DFT results

Task: estimate the r2SCAN+rVV10 result for tetragonal Be3Te2I2 in I-42d.
Answer: ΔEf -0.53 eV atom⁻¹

As measured, AgAlS2 (P3m1) has a volume of 18.14 Å³/atom (diffraction).
Task: estimate the r²SCAN result for trigonal AgAlS2 in P3m1.
Answer: atomic volume 18.4 A^3/atom